Simulation summary

| compound | symmetry | case | theory | remark | result | observed |
|---|---|---|---|---|---|---|
| La4Ga2Al | R-3m | substitutional tin on the gallium site, 1/8 substitution | PET-OMAD-S (machine-learned potential) | - | ΔE_sub -0.52 eV | - |
| K2HgCl4 | C2/m | - | TASK | - | calculated E_gap 3.68 eV | - |
| InGaZnO4 | R3m | Sc substituting for Ga, 1 in 7 | HSE06 | - | calculated width of the largest electronic gap close to EF 3.120 eV; calculated HOMO-LUMO energy gap ΔEHL 3.120 eV | undoped InGaZnO4 (R-3m): band gap 3.27 eV (powder, optical gap) |
| VCr2AlB4 | Pmmm | neutral Al vacancy, 32-atom cell | PBEsol+DMFT | - | largest long-lived d-shell local moment in the paramagnetic state 0.309 μ_B; highest instantaneous on-site magnetic moment of the d electrons 1.938 μ_B | - |
| Zr6CO2 | - | film, in (10-10) orientation,, slab thickness of about 15 Å, indexed in the ordered cell, O atoms nearest the surface replaced with S | PBEsol | - | mean distance to the closest neighbouring atom 2.261 Å; thickness t measured between outermost atomic centres 14.14 Å; nearest-neighbor distance between a substituted site and the rest of the film 2.449 Å | - |
| Hf2Ta3Mo3C8 | P1 | neutral molybdenum antisite on the tantalum site (site 2 of 3), 32-atom host supercell | r2SCAN+D3(BJ)-ATM | doubtful: the cells may differ in a second way, such as a distortion that only some of them made, so their differences needn't come from the stated change | average DOS within approximately ±0.4 eV of the Fermi level 0.285 states/eV per atom | - |
| Ti2VFe | P4/mmm | - | r2SCAN | - | ΘD (elastic) 489.2 K | - |
| β-ZnMoO4(1 1 0) | - | 10.8 Å thick film | r2SCAN | - | CBM depth below vacuum 5.73 eV | - |